Computed values

Task: estimate the PET-OMAD-S (machine-learned potential) result for Li2InSn in Fm-3m (at 2 GPa).
Answer: volume 18.1 Å³/atom

Task: estimate the SevenNet-l3i5 (machine-learned potential) result for Ta2CdO6 in P42/mnm.
Answer: volume 12.8 Å³/atom

Task: estimate the MACE-MPA-0 (machine-learned potential) result for NbTaLiKO6 in R3.
Answer: volume 12.9 Å³/atom

Q: What does PBEsol give for β′-RuNb (+0.5% uniaxial strain parallel to [110])?
A: The volume is 15.5 Å³/atom.
In the lab, unstrained RuNb (P4/mmm) shows a volume of 15.88 Å³/atom (diffraction).

Task: estimate the PBE result for AlZr5Sb3 in P63/mcm.
Answer: volume 21.4 Å³/atom

Task: estimate the PBEsol result for Mo5W3N8 in P-6m2 (-1.5% (0001) biaxial strain).
Answer: volume 9.7 Å³/atom

Task: estimate the CHGNet 0.3.0 (machine-learned potential) result for hexagonal Ni2Si (at 6 GPa).
Answer: volume 10.6 Å³/atom
Experimentally, Ni2Si (P63/mmc) at ambient pressure has a volume of 10.22 Å³/atom (diffraction).

Task: estimate the PBEsol result for SrMg2Bi2 in P-3m1 (-1.2% uniaxial strain along [11-20]).
Answer: volume 31.2 Å³/atom

Task: estimate the SevenNet-l3i5 (machine-learned potential) result for GaAlN2 in P3m1.
Answer: volume 11.2 Å³/atom

Task: estimate the PBE result for AsMn2SbO6 in R3m (-3% (0001) biaxial strain).
Answer: volume 12.7 Å³/atom

Q: What does PBE+D3(BJ) give for GaInN2 in P-4m2 (-1% uniaxial strain parallel to [100])?
A: The volume is 13.6 Å³/atom.

Task: estimate the rev-vdW-DF2 result for Sn2MoTaS8 in Pmm2 (+1% (010) biaxial strain) (remark: doubtful: it relaxed to a cell whose proportions differ from the given one's by over 8%).
Answer: volume 22.0 Å³/atom

Q: What does EAM (force field) give for CoFe4 in R-3m (-3.6% (0001) biaxial strain)?
A: The volume is 11.0 Å³/atom.

Q: What does CHGNet 0.3.0 (machine-learned potential) give for B35 FeGe?
A: The volume is 14.4 Å³/atom.
Experiment gives FeGe (P213) a volume of 12.89 Å³/atom (diffraction).

Q: What does rVV10 give for Nb4SeTe7 in Pm?
A: The volume is 27.7 Å³/atom.

Q: What does PBEsol give for cubic perovskite BaNbO3 in Pm-3m?
A: The volume is 13.5 Å³/atom.
In experiments on it, the volume is 13.18 Å³/atom (diffraction).

Q: What does MACE-MPA-0 (machine-learned potential) give for MgGeZn2O4 in Ima2?
A: The volume is 14.1 Å³/atom.

Q: What does PBEsol give for FeCoNi in I4mm?
A: The volume is 10.8 Å³/atom.

Q: What does SevenNet-l3i5 (machine-learned potential) give for Ti3SrBa2O9 in P4/mmm?
A: The volume is 12.8 Å³/atom.

Task: estimate the PET-MAD-S 1.6 (machine-learned potential) result for Na3Li2F5 in R-3m.
Answer: volume 10.5 Å³/atom

Q: What does MACE-MPA-0+D3(BJ) (machine-learned potential) give for CaZnO2 in P-4m2?
A: The volume is 13.0 Å³/atom.

Task: estimate the PBE result for RbCsF2 in P4/mmm.
Answer: volume 26.8 Å³/atom

Task: estimate the r²SCAN+rVV10 result for TaSTe in P-6m2.
Answer: volume 23.1 Å³/atom

Task: estimate the PBEsol result for InScN2 in R-3m (+1% (10-10) biaxial strain).
Answer: volume 12.0 Å³/atom

Task: estimate the PET-OMat-S (machine-learned potential) result for Nb3Ta3Si4 in Amm2 (-1.6% (001) biaxial strain).
Answer: volume 15.7 Å³/atom

Q: What does PBE give for PtTiSi in F-43m?
A: The volume is 17.1 Å³/atom.

Q: What does PBE give for 4H-SiC in P63mc (+3% uniaxial strain parallel to [0001])?
A: The volume is 10.8 Å³/atom.
In the lab, unstrained SiC (R3m) shows a volume of 10.36 Å³/atom (diffraction).

Q: What does PBE give for Al6AsP2Sb3 in Cm (-1.6% uniaxial strain parallel to [001])?
A: The volume is 25.5 Å³/atom.

Task: estimate the PBEsol result for Fe6AuSn4 in R-3m.
Answer: volume 15.5 Å³/atom

Q: What does PET-OMat-S (machine-learned potential) give for PtRu2 in P-3m1?
A: The volume is 14.4 Å³/atom.

Task: estimate the r2SCAN result for trigonal Te.
Answer: volume 36.1 Å³/atom
Experiment gives it a volume of 33.94 Å³/atom (diffraction).

Task: estimate the PET-OMAD-S (machine-learned potential) result for cubic BAs in F-43m.
Answer: volume 13.6 Å³/atom
Measurements on it find a volume of 13.63 Å³/atom (diffraction).